formula & space group & system & theory & remark & result & expt. \\
\hline
K2NiAs2 & Cmcm & (100) facet, t_film = 12.8 Å & DFT (PBE) & doubtful: it includes the strain energy of another functional's geometry & E_surf 0.4 J m⁻² & - \\
rock-salt RbF & Fm-3m & (001) surface, 5.7 Å film & HSE06 hybrid DFT & - & calculated smallest valence-to-conduction band gap at the same k-point 6.397 eV & bulk RbF (Fm-3m): optical gap = 9.5 eV (lowest absorption peak) \\
ThAu2Al2 & P4/nmm & neutral Th vacancy, 30-atom cell, from the pure elements & DFT (PBEsol) & - & defect formation energy 4.1 eV & - \\
ZrCl3 & P6_3/mcm & phosphorus substituting for chlorine (PCl), 1 of 18 replaced & rev-vdW-DF2 & doubtful & density of states within about 0.4 eV of the Fermi energy 0.118 states/eV per atom & - \\
GaB2As3 & P3m1 & carbon substituting for boron (CB) (site 1 of 2), 1 of 8 replaced & SCAN & doubtful: the moment doesn't fit the electron count, so bands are partly filled on this k-mesh & net spin magnetic moment per cell 0.556 μB; maximum local spin moment 0.153 μB & - \\
Ru2Al3 & I4/mmm & - & PET-MAD-S 1.6 (machine-learned potential) & - & heat of formation -0.8 eV per atom & - \\
SnPbSi2Ge4 & Cm & - & PET-OMAD-S (machine-learned potential) & - & transverse elastic wave velocity in the polycrystal 2.279 km s⁻¹; θD from elastic constants 258.0 K & - \\
WO2 & P63/mmc & neutral W interstitial, 24-atom cell & revTPSS & doubtful: the moment doesn't fit the electron count, so bands are partly filled on this k-mesh & calculated highest occupied to lowest unoccupied eigenvalue gap 0.000 eV & - \\
HfSeS & P3m1 & sheet, 2 layers & PBE+D3(BJ) & - & avg. NN distance rNN 2.586 Å; distance between the outermost atomic planes 9.028 Å; average interlayer spacing 5.911 Å & - \\
BiTeCl & P6_3mc & atomically thin sheet, 1 ML & HSE06@PBE & - & calculated VBM–CBM gap 2.5 eV & bulk BiTeCl (polar hexagonal layered, P63mc): band gap = 0.7 eV (optical spectroscopy) \\
InGaN2 & Pmc2_1 & (010) facet, t_film = 5.9 Å & DFT (PBE) & - & E_surf 1.3 J m⁻² & - \\
baddeleyite (ZrO2) & - & - & DFT-LDA & - & calculated VBM–CBM gap 3.5 eV & band gap = 5.5 eV \\
MgCdZn2S4 & R3m & indium substituting for zinc (InZn) (site 2 of 2), 1 of 8 replaced & PBE+D3(BJ) & doubtful: it includes the strain energy of another functional's geometry & ΔE_sub 1.5 eV & - \\
Pd2Ni3 & C2/m & - & MACE-MPA-0 (machine-learned potential) & - & volume per atom 13 Å3/atom & - \\
Si3As4 & P-43m & - & revPBE+D3(BJ) & - & heat of formation 0.0 eV per atom & - \\
Ge & I41/amd & under +1% of biaxial strain in the (001) plane & DFT (PBE) & - & density of states within about 0.4 eV of the Fermi energy 0.035 states/eV per atom & - \\
SnGe & P-6m2 & (0001) facet, slab thickness 21.1 Å, H-passivated & DFT-LDA & - & electron work function 4.5 eV & - \\
Sn2S2SeTe & P3m1 & neutral Sn vacancy (next to 3 S and 3 Se), 24-atom cell, from the pure elements & PBE+D3 & - & defect formation energy 2.8 eV & - \\
InGaSe2 & - & Cd substituting for In in a sheet, 25% Cd & HSE06 hybrid DFT & - & calculated largest gap near EF 1.370 eV; calculated highest occupied to lowest unoccupied eigenvalue gap 0.498 eV; net spin magnetic moment per cell 1 μB; maximum local spin moment 0.138 μB & - \\
TiSnS2Te2 & P3m1 & phosphorus substituting for sulfur (PS) (next to 3 Sn), 1 of 8 replaced & r2SCAN+D3(BJ) & - & ΔE_sub 1.2 eV & - \\
HfO2 & P42/nmc & (100) surface, 5.3 Å film & DFT (PBEsol) & - & electron affinity χ 2.1 eV & HfO2 (phase not stated): electron affinity = 2.7 eV \\
SnSiGe2 & P3m1 & tantalum substituting for tin (TaSn) (site 3 of 3), 1 of 9 replaced & DFT (PBE) & - & calculated highest occupied to lowest unoccupied eigenvalue gap 0.000 eV & - \\
LaYZr2O7 & Imma & - & r2SCAN meta-GGA & doubtful: the cell and its end members may not have kept one structure & ΔE_mix vs. Fd-3m La2Zr2O7 and Fd-3m Y2Zr2O7 3.875 meV per atom & - \\
α-CdSO4 & Pmn21 & (100) surface, 16.3 Å film & DFT (PBE) & - & calculated VBM–CBM gap 3.0 eV & - \\